rhombohedral K$_4$Cl$_3$Br (R$\bar{3}$m, no. 166) ((0001) biaxial strain, ε = +3%) was studied in DFT (PBEsol), where its a-axis lattice constant equals 4.600 Å, its unit-cell edge length c equals 42.40 Å, its theoretical density equals 2.197 g/cm3, its average distance from each atom to its closest neighbor equals 3.178 Å, its minimum distance from K to its nearest neighbors equals 3.164 Å and its distance from K to its farthest first-shell neighbor equals 3.266 Å.

Within PET-OMat-S (machine-learned potential), hexagonal PtAg (P6$_3$/mmc, no. 194) is found to have an average volume per atom of 16.4 Å³/atom.

orthorhombic GeSi$_3$O$_8$ (Cmmm, no. 65) ((001) biaxial strain, ε = -0.8%) was studied in DFT (PBEsol), where its lowest zone-center optical phonon frequency (negative if imaginary) equals 196.8 1/cm, its orientationally averaged electronic relative permittivity ε$_r$,∞ equals 3.659 and its directionally averaged long-wavelength refractive index equals 1.913.

Within revPBE, tetragonal Ba$_3$NbTi$_2$O$_9$ (P4/mmm, no. 123) is found to have a calculated electronic band gap of 0.00 eV.

Within DFT-LDA, monoclinic W$_6$C$_5$ (C2/m, no. 12) is found to have a formation energy per atom of 0.06 eV per atom.

rhombohedral Sn$_2$SSe (R$\bar{3}$m, no. 166) was studied in DFT-LDA, where its average volume per atom equals 24.4 Å³/atom.

Within MACE-MPA-0 (machine-learned potential), tetragonal Pt$_2$TiCu$_9$ (P4/mmm, no. 123) is found to have a bulk modulus K of 143 GPa.

In2GaAlN4 (P3m1) (+0.5% biaxial strain in the (11-20) plane) was studied in HSE06@PBE, where its calculated electronic band gap equals 1.47 eV.

Within DFT (PBEsol), GeSb2O6 (R3) is found to have a Debye characteristic temperature from elastic data of 342.2 K.

monoclinic PtPdNi$_2$Ge$_4$ (Pm, no. 6) (uniaxial [001] strain of -3%) was studied in r2SCAN meta-GGA, where its density of states within about 0.2 eV of the Fermi energy equals 0.267 states/eV per atom.

β-Si3N4 (P63/m) (+2.4% biaxial strain in the (0001) plane) was studied in HSE06 hybrid DFT, where its calculated electronic band gap equals 5.66 eV. In experiments on unstrained Si3N4 (amorphous), the band gap is 5.0 eV (298 K).

orthorhombic GdPr$_2$Ga$_{12}$ (Immm, no. 71) was studied in PBE+U, where its formation energy per atom equals -0.40 eV per atom.

Within HSE06@PBE, orthorhombic Cd$_4$Se$_2$STe (Pmm2, no. 25) (uniaxial [100] strain of +1.5%) is found to have a calculated electronic band gap of 1.16 eV.

Within revTPSS, beta-magnesium arsenide ((10$\bar{1}$0) biaxial strain, ε = -2%) is found to have a conduction-band effective mass of 0.31 m_e.

tetragonal In$_2$GaSb$_3$ (I$\bar{4}$m2, no. 119) was studied in PET-OMat-S (machine-learned potential), where its formation energy per atom equals -0.11 eV per atom.

Within r2SCAN meta-GGA, monoclinic PtPdSe$_2$S$_2$ (P2$_1$, no. 4) (remark: doubtful: the gap is so narrow that the bands may be inverted) is found to have a hole effective mass (harmonic mean over directions) of 0.617 m_e.

Within DFT (PBE), TiTaGeSi3 (C2) (on the lattice of TiVGeSi3) is found to have a density of states within about 0.2 eV of the Fermi energy of 0.250 states/eV per atom.

Zr2TiN2O (I4/mmm) was studied in DFT (PBEsol), where its calculated electronic band gap equals 0.00 eV.

orthorhombic NaMnF$_4$ (Cmmm, no. 65) was studied in DFT (PBEsol), where its formation energy per atom equals -2.54 eV per atom.

Within DFT (PBEsol), Cu3Au-type VPt$_3$ (remark: doubtful) is found to have a density of states within about 0.2 eV of the Fermi energy of 1.070 states/eV per atom.

Within DFT (PBE), monoclinic Fe$_6$Co$_2$PtNi$_3$ (Pm, no. 6) is found to have a density of states within about 0.4 eV of the Fermi energy of 0.947 states/eV per atom, a spin polarization around the Fermi energy of -47.15 % and a largest on-site spin moment of 2.706 μB.

Within DFT (PBEsol), hexagonal K$_3$Cl$_2$I (P$\bar{6}$m2, no. 187) (at a pressure of 8 GPa) is found to have a conduction-band effective mass of 0.45 m_e.

perovskite RbMnF3 (Pm-3m) (+0.8% biaxial strain in the (001) plane) was studied in r2SCAN meta-GGA, where its largest on-site spin moment equals 4.580 μB, its elastic strain energy equals 0.586 meV/atom and its half-trace of the in-plane stress tensor (compression negative) equals 1.067 GPa.

cubic germanium dioxide (GeO$_2$) (Pa$\bar{3}$, no. 205) was studied in DFT-LDA, where its average volume per atom equals 8.5 Å³/atom. Experiment gives GeO2 (P42/mnm) a volume of 9.20 Å³/atom (diffraction).

trigonal Li$_2$ClBr (P3m1, no. 156) was studied in RPBE, where its calculated smallest direct gap equals 5.505 eV.

cubic lithium sulfide was studied in HSE06@PBE, where its calculated smallest direct gap equals 5.401 eV.

In3GaAlP5 (Imm2) (+1.8% shear strain between [100] and [010]) was studied in SevenNet-0 (machine-learned potential), where its elastic strain energy equals 0.597 meV/atom and its tangential stress equals 0.441 GPa.

ZrCl4 (P2/c) was studied in vdW-DF-cx (remark: doubtful), where its hole effective mass (harmonic mean over directions) equals 2.323 m_e.

Within r2SCAN meta-GGA, α-boron (R$\bar{3}$m, no. 166) is found to have an average volume per atom of 7.2 Å³/atom. As measured, it has a volume of 7.32 Å³/atom (diffraction).

Pt2Sn3 (P63/mmc) was studied in DFT (PBEsol), where its formation energy per atom equals -0.54 eV per atom.

orthorhombic OsAl$_2$ (Immm, no. 71) was studied in PET-OMat-S (machine-learned potential), where its average volume per atom equals 15.7 Å³/atom.

cubic ZrTi$_3$N$_4$ (Pm$\bar{3}$m, no. 221) (uniaxial [001] strain of +1%) was studied in DFT (PBEsol), where its average volume per atom equals 10.1 Å³/atom.